DFT results

potassium sodium phosphide KNa$_2$P in R3m by DFT-PBEsol -> formation energy from the elements -0.25 eV/atom
MgAgScSe3 in Cm, on the lattice of MgAgGaSe3 by DFT-HSE06 (remark: doubtful) -> electron band mass 1.61 m₀
Au-Al compound Au$_8$Al in C2/m by BLYP (remark: doubtful) -> density of electronic states g(E) within roughly 0.2 eV on either side of the Fermi level 0.290 states/eV per atom
Ni-Cu compound NiCu$_3$ in Pmm2, at the lattice parameters of AuCu$_3$ by DFT-PBEsol -> density of electronic states g(E) within roughly 0.2 eV on either side of the Fermi level 0.639 states/eV per atom, mean Fermi velocity ⟨v$_F$⟩ 4.015 10⁵ m/s
Ti-Rh-Co-Tl compound TiRhCoTl in I$\bar{4}$m2 by HISS -> net spin moment 0.00 Bohr magnetons per atom
InGa3Al4N8 in P3m1, at 6 GPa by GLLB-SC -> electron band mass 0.36 m₀
Ti-Mo-Ru compound Ti$_3$MoRu$_2$ in P4/mmm by DFT-r2SCAN -> C$_{33}$ 369.8 GPa, C$_{44}$ 76.56 GPa, ν (Hill average) 0.318, longitudinal wave speed c$_L$ in a polycrystal 6.333 km/s, polycrystalline transverse sound velocity 3.273 km/s, Debye temperature derived from elastic moduli 443.4 K
Ta-Ti-Cr-Fe compound Ta$_4$TiCrFe$_2$ in P4/mmm by MACE-MPA-0 (machine-learned potential) -> C$_{44}$ 84.48 GPa, ν (Hill average) 0.336, longitudinal wave speed c$_L$ in a polycrystal 5.149 km/s, polycrystalline transverse sound velocity 2.557 km/s, Debye temperature derived from elastic moduli 344.2 K
yttrium tungsten oxide Y$_6$WO$_{12}$ in R$\bar{3}$, 12 GPa by DD-RSH-CAM -> calculated bandgap energy 5.40 eV
Cl1 Ga1 S1 in Amm2 by SCAN+rVV10 -> hole effective mass (harmonic mean over directions) 1.544 m₀
cesium lead bromide CsPbBr$_3$ in I4/mcm by DFT-r2SCAN (remark: doubtful: it includes the strain energy of another functional's geometry) -> energy relative to the Pm$\bar{3}$m phase -9.29 meV/atom
Ga1 O4 P1 in I4$_1$/a, 6 GPa by PET-OMat-S (machine-learned potential) -> volume per atom 10.7 Å³/atom [lab value: Ga1 O4 P1 (P3121) at ambient pressure: volume = 12.60 Å³/atom (173 K, diffraction)]